Calculations on Ca2O3Pb [No. 164] with r2SCAN yield a bulk elastic modulus of 109 GPa.
With LDA (VWN), we obtain for CoPd5 [Cmmm] (at 2.5 GPa) a N(E) within ~0.2 eV of EF of 1.500 states/eV per atom, a spin polarization near EF of -52.64 % and a maximum site-projected spin moment of 2.126 μB.
With EV93, we obtain for AgF3Li2 [No. 164] a computed Eg^dir of 2.788 eV.
As measured, unstrained GdNbO4 (monoclinic fergusonite, C2/c) has a band gap of 4.93 eV (powder, UV-vis diffuse reflectance). Calculations on scheelite GdNbO4 (biaxial ε∥ = -1.2%, (001) plane) with HSE06 yield a computed Eg of 5.5 eV.
With r2SCAN, we obtain for NaCuSe [Cmme] (-1% biaxial strain in the (001) plane) (remark: doubtful: it relaxed to a cell whose proportions differ from the given one's by over 8%) a median energy of optical excitations of 5.353 eV, a strain-induced change in total energy of 0.139 meV per atom and an average in-plane stress (tensile positive) of -0.150 GPa.
Calculations on W2GeSn3 [Cm] (+6.75% shear strain between [010] and [001]) with optB88-vdW yield a N(E) within ~0.2 eV of EF of 0.301 states/eV per atom.
In experiments on C17H22B10 (P-1), a = 6.971, b = 11.76, c = 12.98 Å (single crystal, 293 K, single-crystal X-ray diffraction, on the paper's own axes). With rVV10, we obtain for C17H22B10 [No. 2] (at 1.5 gigapascals) (remark: doubtful) a lattice parameter along the a axis of 6.511 angstrom, a c of 12.11 angstrom and a volume change of -8.011 %.
With PET-MAD-S 1.6 (machine-learned potential), we obtain for Al5CoNbRu5 [No. 119] (at 3 gigapascals) a mean atomic volume of 13 Å3/atom.
Calculations on CoCu15 [No. 187] with SevenNet-0 (machine-learned potential) (remark: without LO-TO splitting) yield a highest-frequency Γ mode without LO–TO splitting of 236 cm⁻¹.
Calculations on Ge2Te3 [No. 162] (+1.5% [0001] uniaxial strain) with r2SCAN+rVV10 yield a N(E) within ~0.2 eV of EF of 0.364 states/eV per atom, a strain-induced change in total energy of 0.492 meV per atom and a uniaxial stress (tension positive) of 0.396 GPa.
Calculations on BaHfP2 [No. 166] with SCAN+rVV10 yield a mean atomic volume of 24 Å3/atom.
Calculations on Na2HI [P4/mmm] with PBEsol+D3 yield a directionally averaged hole effective mass (harmonic mean) of 1.168 m_0, a Hill shear modulus of 12.07 GPa, a Hill-averaged Young's modulus of 30.26 GPa, a C11 of 39.56 GPa and a C12 of 16.01 GPa.
With MACE-MPA-0 (machine-learned potential), we obtain for W2Nb2C3 [C2/m] a mean atomic volume of 12 Å3/atom.
With r2SCAN, we obtain for N2NbO4Sr2Ta [No. 103] (at 5 gigapascals) a computed Eg^dir of 1.655 eV.
With optB86b-vdW, we obtain for Pd3CoPtNi7 [Pmm2] (on the lattice of Fe3CoPtNi7) a net magnetization of 0.6 μB per atom.
With PBE+U, we obtain for CrMnO3 [No. 33] a lattice parameter along the a axis of 5.277 angstrom, a b-axis lattice constant of 5.240 angstrom and a c of 7.358 angstrom.
With DD-r2SCANH, we obtain for alpha-LiNbO6W a strong-absorption edge at α = 10 × 10⁴ cm⁻¹ of 5.122 eV, a reflectivity R(λ = 589 nm) of 14.58 %, a real part of the complex refractive index at 589 nm of 2.235, an extinction coefficient at 589 nm of 0.000, a real part of the complex refractive index at 193 nm of 2.534 and an extinction coefficient at 193 nm of 1.419.
Calculations on FePt6Au [P4/mmm] with MACE-MPA-0 (machine-learned potential) yield a lowest zone-center optical phonon frequency (negative if imaginary) of 72.69 cm⁻¹.
Calculations on AsNpTe [No. 129] (+3% [001] uniaxial strain) with BEEF-vdW yield a mean atomic volume of 26 Å3/atom.
With r2SCAN, we obtain for Ca2Pt [No. 166] (constrained to the Ba2Pt lattice) a N(E) within ~0.2 eV of EF of 0.485 states/eV per atom and a Fermi-surface average of vF of 4.257 10⁵ m/s.
With PBEsol, we obtain for BaNiCu2 [R3m] (+1% biaxial strain in the (0001) plane) a N(E) within ~0.2 eV of EF of 0.561 states/eV per atom, a Fermi-surface average of vF of 4.903 10⁵ m/s, a strain-induced change in total energy of 2.175 meV per atom and an average in-plane stress (tensile positive) of 1.852 GPa.
With PBEsol, we obtain for CoPt4 [No. 139] (FM ordering) a ΔEf of 0.0 eV per atom.
Calculations on AgIrS2 [No. 164] with vdW-DF-cx (remark: without LO-TO splitting) yield a highest-frequency Γ mode without LO–TO splitting of 329 cm⁻¹.
With r2SCAN, we obtain for CoGeHf [No. 62] (biaxial ε∥ = +4.5%, (010) plane) a longest Co bond length in the first coordination shell of 2.548 angstrom and an out-of-plane strain ε⊥ for the (010) orientation of -4.137 %.
Experimentally, unstrained LuO4V (I41/amd) has a volume of 12.80 Å³/atom (298 K, diffraction). Calculations on zircon-type LuO4V [No. 141] (+0.5% [110] uniaxial strain) with r2SCAN yield a mean atomic volume of 13 Å3/atom.
With TASK, we obtain for N3NbSr3 [No. 63] (constrained to the Ca3NbN3 lattice) a me* of 0.74 m_0.
With PBEsol, we obtain for Al12NbTiW2 [No. 47] (+0.5% [100] uniaxial strain) a N(E) within ~0.4 eV of EF of 0.353 states/eV per atom, a strain-induced change in total energy of 0.189 meV per atom and a uniaxial stress (tension positive) of 0.774 GPa.
Calculations on ordered HfGa0.5Al1.5 [No. 166] with HSE06 yield a ΔEf of -0.5 eV per atom.
Calculations on Cr4CN [I-4m2] with PBEsol yield a N(E) within ~0.2 eV of EF of 0.896 states/eV per atom.
With r2SCAN+rVV10, we obtain for B3N3P2Sb2 [No. 160] a ρ of 5.243 g/cm³, an average nearest-neighbor distance of 1.839 angstrom, a lattice parameter along the a axis of 2.878 angstrom, a c of 50.31 angstrom and an average distance from the Sb site to the atoms in its nearest-neighbour shell of 2.351 angstrom.
With r2SCAN, we obtain for AlAgF6 [R-3] (-2% uniaxial strain along [0001]) a mean atomic volume of 12 Å3/atom.
In experiments on unstrained InS (orthorhombic, Pnnm), the band gap is 1.9 eV. Calculations on InS [No. 58] (shear strain of +3.38% between the [010] and [100] directions) with HSE06 yield a computed Eg of 2.1 eV.